Benchmark for C18H14Br4N2O6 (P-1)

Volume: calculated: r2SCAN+rVV10 11.18 Å³/atom | lab: 11.70 Å³/atom (293 K, diffraction); 11.77 Å³/atom (293 K, diffraction)